Calculated properties

crystal	symmetry	theory	remark	result	measured
ordered AlAs0.75P0.25	P-43m	PBEsol	-	elastic stiffness constant C44 52.96 GPa; Poisson's ratio (Hill) 0.272; empirical-model Hv 6.163 GPa; polycrystalline longitudinal elastic wave velocity vl 6.206 km s⁻¹; transverse wave speed cT in a polycrystalline solid 3.474 km s⁻¹; ΘD (elastic) 408.9 K	-
ordered Mg0.2Hg0.8Se0.4Te0.6	I-4m2	PET-MAD-S 1.6 (machine-learned potential)	-	elastic stiffness constant C44 20.00 GPa; Poisson's ratio (Hill) 0.358; polycrystalline longitudinal elastic wave velocity vl 2.901 km s⁻¹; transverse wave speed cT in a polycrystalline solid 1.364 km s⁻¹; ΘD (elastic) 143.4 K	-
cubic perovskite lead titanate	-	PBEsol	-	elastic stiffness constant C44 100.7 GPa; Poisson's ratio (Hill) 0.278; polycrystalline longitudinal elastic wave velocity vl 6.211 km s⁻¹; transverse wave speed cT in a polycrystalline solid 3.442 km s⁻¹; ΘD (elastic) 497.8 K	C44 62 GPa (cubic paraelectric, 783 K); PbTiO3 (phase not stated): Poisson's ratio 0.2 (approximate, ceramic with PbTiO3 main phase); PbTiO3 (P4mm): Debye temperature 337 K (polycrystal, calorimetric, specific heat)
Ti2Nb2MoC5	R-3m	MACE-MPA-0 (machine-learned potential)	-	elastic stiffness constant C44 213.6 GPa; Poisson's ratio (Hill) 0.254; polycrystalline longitudinal elastic wave velocity vl 8.927 km s⁻¹; transverse wave speed cT in a polycrystalline solid 5.127 km s⁻¹; ΘD (elastic) 768.7 K	-
NbP (niobium phosphide)	I41md	PBE	-	elastic stiffness constant C44 106.2 GPa; Poisson's ratio (Hill) 0.258; polycrystalline longitudinal elastic wave velocity vl 7.216 km s⁻¹; transverse wave speed cT in a polycrystalline solid 4.124 km s⁻¹; ΘD (elastic) 541.7 K	C44 109 GPa (tetragonal non-centrosymmetric, single crystal, 77 K, ultrasound pulse-echo)
alpha-tungsten	-	r2SCAN	-	elastic stiffness constant C44 147.3 GPa; Poisson's ratio (Hill) 0.293; polycrystalline longitudinal elastic wave velocity vl 5.292 km s⁻¹; transverse wave speed cT in a polycrystalline solid 2.861 km s⁻¹; ΘD (elastic) 379.6 K	C44 151.4 GPa (bcc, single crystal, 298 K), Poisson's ratio 0.28 (bcc), longitudinal speed of sound 5180 m/s, or 5.18 km/s (298 K, annealed), transverse speed of sound 2890 m/s (298 K, annealed), Debye temperature 384 K (from elastic constants)
Cd2Ge	Fm-3m	LDA	-	elastic stiffness constant C44 12.21 GPa; Poisson's ratio (Hill) 0.422; polycrystalline longitudinal elastic wave velocity vl 3.219 km s⁻¹; transverse wave speed cT in a polycrystalline solid 1.185 km s⁻¹; ΘD (elastic) 142.9 K	-
RhPtAl2	P4/mmm	SevenNet-0 (machine-learned potential)	doubtful: it relaxed to a cell whose proportions differ from the given one's by over 8%	elastic stiffness constant C44 46.95 GPa; Poisson's ratio (Hill) 0.434; polycrystalline longitudinal elastic wave velocity vl 4.850 km s⁻¹; transverse wave speed cT in a polycrystalline solid 1.652 km s⁻¹; ΘD (elastic) 231.8 K	-